Calculated properties

Cu5O4F (Cmmm) by DFT-r2SCAN → volume 11.8 Å³/atom
Fe2VO5 (P4_122) by r²SCAN+U → bulk modulus 148 GPa
Au4MoO4 (P21/c) by DFT-r2SCAN → density 11.95 g/cm³, energy above competing phases 64 meV/atom, cohesive energy 4.29 eV/atom, states at Fermi level 0.22 per eV per atom
CrSi2 (I4/mmm) by DFT-PBEsol → bulk modulus 211 GPa [observed: CrSi2 (P6222): bulk modulus 172 GPa (single crystal)]
SrBiFe3O7 (P2_1) by r²SCAN+U → largest atomic moment 3.70 μB, magnetisation 0.00 T, lead of parallel spins over the best other order -168 meV per magnetic atom
CoBi3(0001) slab (P-3m1) by r²SCAN+rVV10 → surface energy 0.24 J/m2
Sc3Pt2In3 (P-62m), (11-20) surface by DFT-r2SCAN → surface energy 1.38 J/m2
PtSnO (R-3m) by r²SCAN+rVV10 → volume 19.2 Å³/atom
AgCo2O4 (Pbcm) by r²SCAN+U → computed band gap 0.93 eV
Sc5Hf5Si6 (Amm2) by DFT-r2SCAN → density 7.02 g/cm³, cohesive energy 5.76 eV/atom, states at Fermi level 0.72 per eV per atom
YSi2 (R-3m) by DFT-r2SCAN → density 3.98 g/cm³, cohesive energy 5.08 eV/atom, states at Fermi level 0.188 per eV per atom [observed: YSi2 (phase not stated): density 4.35 g/cm³ (pycnometry)]
BiIrO3 (P2_1/c), non-spin-polarized by r²SCAN+rVV10 → formation energy -1.01 eV/atom